zinc-blende ZnS in F-43m (+3% biaxial strain in the (001) plane) was studied in PBEsol (remark: without LO-TO splitting), where its highest zone-center phonon equals 271 cm-1. When unstrained ZnS (F-43m) is measured, the highest zone-centre phonon is 277 cm⁻¹ (Raman scattering at room temperature).
alpha-Sn was studied in r2SCAN (remark: without LO-TO splitting), where its highest zone-center phonon equals 189 cm-1. In the lab, Sn (alpha (diamond cubic), Fd-3m) shows a highest zone-centre phonon of 196.7 cm⁻¹ (film, 300 K, Raman mapping).
tetragonal Sc2PC2 in I4/mmm, no. 139 was studied in PET-OMAD-S (machine-learned potential) (remark: without LO-TO splitting), where its highest zone-center phonon equals 931 cm-1.
tetragonal SnTiC2 in P-4m2, no. 115 was studied in PBEsol (remark: without LO-TO splitting), where its highest zone-center phonon equals 652 cm-1.